Computed values

Calculations on B2 AuZn [Pm-3m] (at 15 GPa) with r2SCAN+SOC yield a density of electronic states g(E) within roughly 0.2 eV on either side of the Fermi level of 0.215 states/eV per atom and a mean carrier speed at the Fermi energy of 15.11 10⁵ m/s.

In experiments on unstrained SnO2 (rutile, P42/mnm), the highest zone-centre phonon is 779.2 cm⁻¹ (powder, Raman). With PET-OMat-S+D3(BJ) (machine-learned potential), we obtain for tetragonal rutile tin(IV) oxide (+1.2% biaxial strain parallel to (001)) (remark: without LO-TO splitting) a highest-frequency Γ mode without LO–TO splitting of 703 cm⁻¹.